Computed values

1. Sb2Se2Te, sheet, -1.5% biaxial strain in its plane: HSE06@PBE computed Eg 1.35 eV
2. Ti2CuAl (space group Cmmm): PBE computed Eg 0.00 eV
3. BN (space group P-6m2): LDA computed Eg 4.15 eV [measured: optical gap = 6.04 eV (deep-UV cryogenic micro-photoluminescence of the exciton)]
4. Nb2SiS (space group Imm2), on the lattice of Nb2GeS: PBEsol computed Eg 0.00 eV
5. HfTaS2Te2, sheet, +0.5% biaxial strain in its plane: r²SCAN+rVV10 computed Eg 0.00 eV
6. HgZnS2 (space group P63mc): r²SCAN+SOC computed Eg 0.82 eV
7. HfTiB2 (space group Pmc21), +1% [100] uniaxial strain: rSCAN computed Eg 0.00 eV
8. KLaHf2O6 (space group Amm2), under 8 GPa pressure: HSE06@PBE computed Eg 5.34 eV
9. Zr3HfO8 (space group Amm2): HSE06@PBE computed Eg 6.16 eV
10. KNbSe2 (space group P63/mmc), -1% biaxial strain in the (0001) plane: PW91 computed Eg 0.70 eV
11. Ge2InSbTe5 (space group P3m1), -3% uniaxial strain along [1-100]: rVV10 computed Eg 0.00 eV
12. IrH3 (space group R-3c): HSE06@PBE computed Eg 1.70 eV
13. beta-magnesium silicide: GW (G₀W₀@PBE) computed Eg 0.54 eV [measured: band gap = 0.77 eV (antifluorite, 0 K, indirect)]
14. Ru2CuAl5 (space group Pmm2): PBEsol computed Eg 0.00 eV
15. yttrium scandate (space group Pm-3m): PBE computed Eg 2.39 eV [measured: YScO3 (phase not stated): band gap = 5.8 eV (film, co-sputtered on Ge)]
16. Mn4O3S3 (space group R32), +3% biaxial strain in the (0001) plane: r2SCAN computed Eg 0.30 eV
17. cubic STO (space group Pm-3m): GW (G₀W₀@PBE) computed Eg 3.40 eV [measured: band gap = 3.27 eV (perovskite)]
18. MnCoF4 (space group Cmmm): PBEsol computed Eg 0.00 eV
19. MgZn5O6 (space group P-3m1), -2% [11-20] uniaxial strain: PBE computed Eg 1.05 eV
20. HfSiO4 (space group Cmmm): r2SCAN computed Eg 2.46 eV [measured: HfSiO4 (amorphous): band gap = 6.0 eV]
21. yttrium tantalate (space group P-4m2), under 4.5 GPa pressure: HSE06 computed Eg 3.90 eV [measured: YTaO4 (P2/c): optical gap = 5.1 eV (at an unstated temperature, from absorption and luminescence, on a powder)]
22. AuAg2PdIn (space group R3m), (0001)-plane biaxial strain: -3.6%: r²SCAN+rVV10 computed Eg 0.00 eV
23. Ni3Ag3Sn2 (space group P-4m2), (110)-plane biaxial strain: -1%: PBE computed Eg 0.00 eV
24. B2 cesium bromide, (110)-plane biaxial strain: +2.4%: HSE06@PBE computed Eg 5.58 eV [measured: unstrained CsBr (Pm-3m): band gap = 7.3 eV]